formula  symmetry  case  theory  remark  result  experimental value
Hg₅Re₂O₁₀  P2₁/c  -  r2SCAN+rVV10  -  average volume per atom 17.1 Å³ per atom  -
Co(C6H6O2N4S)2(NO3)2  P-1  (101) surface  DFT (r2SCAN)  -  surface energy 0.10 J/m^2  -
orthorhombic Ag₂SO₄  Fddd  -  r2SCANh  -  average volume per atom 13.7 Å³ per atom  volume 13.40 Å³/atom (diffraction)
Ru₃Si₇  Im-3m  (211) surface  DFT-PBEsol  -  surface energy 1.55 J/m^2  -
Zr₃GeN₂  P6₃/mmc  -  DFT (r2SCAN)  -  bulk modulus 193 GPa  -
Tl₃CuBr₆  P2₁/c  -  r2SCAN+rVV10  -  theoretical E_g 0.11 eV  -
Sc₆Sn₂O  P-3m1  -  DFT (r2SCAN)  -  average volume per atom 19.9 Å³ per atom  -
La₂NiP₂  P6₃/mmc  (20-23) surface, nonmagnetic calculation  DFT-PBEsol  -  surface energy 1.20 J/m^2  -
Er₃Ag₂Ga₉  Immm  (123) surface  DFT (r2SCAN)  -  surface energy 0.92 J/m^2  -
HfZr4O  C2/c  (310) surface  DFT (r2SCAN)  -  surface energy 1.98 J/m^2  -
VO  Pmmn  start: r²SCAN  DFT (r2SCAN)  -  energy gap E_g of the r²SCAN calculation used as input to G₀W₀ 1.55 eV  -
AgInSeS  I212121  -  HSE06 with spin-orbit coupling where it matters, at 300 K  -  hole density-of-states effective mass (HSE06) 0.76 mₑ  -
Ba2CuO3  Immm  (001) surface  r2SCAN+rVV10  -  valence band maximum below the vacuum level 2.03 eV  -
Al2Te3  Cc  -  DFT (r2SCAN)  -  ion-clamped dielectric constant (r²SCAN) 7.15  -
ZrNb₂C₃  P-3m1  -  r2SCAN, for the best-conducting or the mean polarisation  above a zero of ε1 at 1.97 eV that is too damped to count  lowest plasmon energy for the electric field along the most conductive direction or averaged over directions 17.65 eV  -
HoWB4  Pbam  -  DFT (r2SCAN)  -  bulk modulus 234 GPa  -
MgAg₅  Cmmm  -  DFT (r2SCAN)  -  formation energy -0.09 eV atom⁻¹  -
LiCaAs  Pnma  -  Boltzmann equation in the hybrid HSE06  -  off-diagonal fraction κ_OD/κ_L at 300 K from phonon Boltzmann transport at the HSE06 level 4.00 %; ratio of κ_L along the most conductive direction to that along the least conductive at 300 K (Boltzmann transport, HSE06) 1.54; lattice contribution to the thermal conductivity at 300 K, minimized over direction (Boltzmann equation, HSE06 hybrid functional) 4.05 W/(m·K); HSE06 mean relative line width of the phonon modes at 300 K from the Peierls-Boltzmann equation 1.40 %; average lattice thermal conductivity at 300 K (HSE06) 5.33 W/(m·K)  -
Cu₂MgSiO₅  C2/m  -  r2SCAN+U  -  density 4.22 g cm⁻³; energy relative to competing phases 26 meV atom⁻¹  -
V₅Ge₃B  P6₃/mcm  -  DFT (r2SCAN)  -  average volume per atom 12.7 Å³ per atom  -
Na₂Sn₂Se₅  Pbca  -  DFT (r2SCAN)  -  formation energy -0.75 eV atom⁻¹  -
YIr2O6  P-31m  -  Boltzmann equation in r2SCAN  without scattering by spins  maximum-to-minimum directional phonon thermal conductivity ratio at 300 K from the r²SCAN functional 1.59; lowest directional κ_L at 300 K (r2SCAN) 7.09 W/(m·K); isotropic average of the lattice thermal conductivity tensor at 300 K (Boltzmann transport, r2SCAN meta-GGA) 9.89 W/(m·K)  -
Sc₄SiTe₃  P2/c  -  DFT (r2SCAN)  -  r2SCAN plasma frequency 2.79 eV; line resistivity at 8 nm linewidth and 300 K (square cross-section, r2SCAN) 49.1 μΩ·cm; phonon-limited resistivity at 77 K from the Ziman formula (r2SCAN) 5.28 μΩ·cm; electron transport lifetime τ_tr at 300 K (Drude model, r2SCAN) 17.7 fs; temperature coefficient of the phonon-limited resistivity at 300 K 0.369 % per K; r2SCAN electrical resistivity anisotropy ratio (max/min) 2.33  -
Y₂Co₃  Cmce  -  r2SCAN+rVV10  -  shear modulus of elasticity 36 GPa; Young's modulus 95 GPa  -